Simulation summary

TeSe [I4/mmm, No. 139] by PET-MAD-S 1.6 (machine-learned potential) => volume per atom 27 A^3/atom
ZnSiO3 (zinc metasilicate) [C2/m, No. 12] by HSE06@PBE => computed min. direct gap 5.065 eV
CeNi4Si [Cmmm, No. 65] by optB86b-vdW (remark: doubtful: it includes the strain energy of another functional's geometry) => enthalpy of formation -0.6 eV per atom
t-zirconium oxide, +2% biaxial strain in the (110) plane, other dimensions held by HSE06@PBE => computed min. direct gap 6.078 eV [observed: ZrO2 (tetragonal, P42/nmc): smallest direct gap = 5.87 eV (film, nanostructure, 5 nm layers in Al2O3 nanolaminate, Al2O3 absorption subtracted, optical transmission and reflection)]
α-Ti [P63/mmc] by PBE => volume per atom 17 A^3/atom [observed: volume = 17.66 Å³/atom (diffraction)]
zinc-blende AlAs [F-43m] by PBEsol => mean high-frequency relative permittivity 9.570 [observed: electronic permittivity = 8.16]
CoAg3 [P-6m2, No. 187], -2% biaxial strain in the (0001) plane by PBE => net magnetic moment μ 0.4 μ_B/atom
Ni9Al2Ge [P-3m1, No. 164] by PBEsol => unit cell dimension a 4.981 Å, lattice constant c 6.099 Å, calculated density 8.299 g/cc, nearest-neighbor distance averaged over all atoms 2.476 Å
Ni3Pd3Al2 [R3m, No. 160], at 20 GPa by PBEsol => volume per atom 12 A^3/atom
ordered In0.5Ga0.5S [P-6m2, No. 187], +4.5% biaxial strain in the (0001) plane by MACE-MPA-0+D3(BJ) (machine-learned potential) (remark: without LO-TO splitting) => highest phonon wavenumber at q = 0 (without LO–TO splitting) 294 cm-1
NiCl2 (nickel dichloride), two-dimensional structure by PET-OMat-S (machine-learned potential) => lowest zone-center optical phonon frequency (negative if imaginary) 158.7 cm-1
ordered Nb0.25Ta0.75 [P4/mmm, No. 123] by SevenNet-0 (machine-learned potential) => shear modulus (VRH average) 10.56 GPa, Young's modulus (Voigt–Reuss–Hill average) 31.11 GPa, C11 203.8 GPa, C12 193.3 GPa, C13 176.8 GPa, C33 223.7 GPa
Al4TeSe2S [P3m1, No. 156] by SevenNet-0+D3(BJ) (machine-learned potential) => bulk modulus K 31 GPa
AgCuCr2Se4 [Cm, No. 8] by MACE-MPA-0 (machine-learned potential) => lowest zone-center optical phonon frequency (negative if imaginary) 41.33 cm-1
InAlO3 [R3m] by r2SCAN (remark: doubtful) => electronic density of states near the Fermi level (within about 0.2 eV) 0.075 states/eV per atom
hcp Cd [P63/mmc] by LDA => ρ × λ parallel to the c axis 10.58 10⁻¹⁶ Ω m²